DFT results

Formula, Space group, Case, Theory, Remark, Result, expt.
ordered Mg0.5Zn0.5Al2O4, "F-43m, cubic", +0.75% (111) biaxial strain, PBEsol, -, theoretical band gap 4.27 eV, -
Hf3Ta3Al6C10, "P-3m1, trigonal", -, PBE, -, average DOS within approximately ±0.4 eV of the Fermi level 0.178 states/eV per atom, -
FeAu3, "Pm-3m, cubic", -, EAM (force field), not the ground state, polycrystalline shear modulus in the Voigt-Reuss-Hill approximation 46.67 GPa; Young's modulus (Voigt–Reuss–Hill average) 128.9 GPa; elastic stiffness coefficient c11 218.1 GPa; elastic stiffness coefficient c12 162.0 GPa; elastic stiffness coefficient c44 65.65 GPa; Poisson's ratio (Hill) 0.381, -
ordered LuTa0.5Nb0.5O4, "Immm, orthorhombic", uniaxial strain ε = -1.2% along [001], PBE, -, theoretical E_g^dir 2.332 eV, -
B2 PdCu, "Pm-3m, cubic", -, PBEsol, without LO-TO splitting, highest phonon wavenumber at q = 0 (without LO–TO splitting) 223 1/cm, -
RbCaBr2I, "Pmma, orthorhombic", uniaxial strain ε = -2.4% along [001], PBE, -, mean atomic volume 40.6 Å³/atom, -
L10 NiFe, "P4/mmm, tetragonal", -, PBE, -, total magnetic moment per atom 1.68 Bohr magnetons per atom, "Fe0.5Ni0.5 (alloy, Fm-3m): saturation moment per atom = 1.65 μB (magnetisation)"
ordered Ta0.5Nb0.5Co2, "F-43m, cubic", NM calculation, SCAN, doubtful: it includes the strain energy of another functional's geometry, energy relative to the ferromagnetically initialized state 55.79 meV per Co atom, -